Simulation summary

Crystal  Symmetry  measured  Functional  Volume [Å³/atom]
orthorhombic strontium metaniobate  Pbam  SrNb2O6 (P21/c): volume 13.18 Å³/atom (diffraction)  r2SCAN  13
Sr2NbVO6  I4/m  -  r²SCAN+U  12
AgBiCr4O14  I4  volume 14.67 Å³/atom (diffraction)  r2SCAN  15
tetragonal cerium fluorosulfide  P4/nmm  volume 18.58 Å³/atom (diffraction)  r2SCAN  18
D022 niobium trialuminide  -  -  r2SCAN  16
tetragonal TaTiCrO6  P4_2nm  -  r²SCAN+U  11
Ti4GeN3  P63/mmc  -  r2SCAN  11
SiPN3  P21  -  r2SCAN  11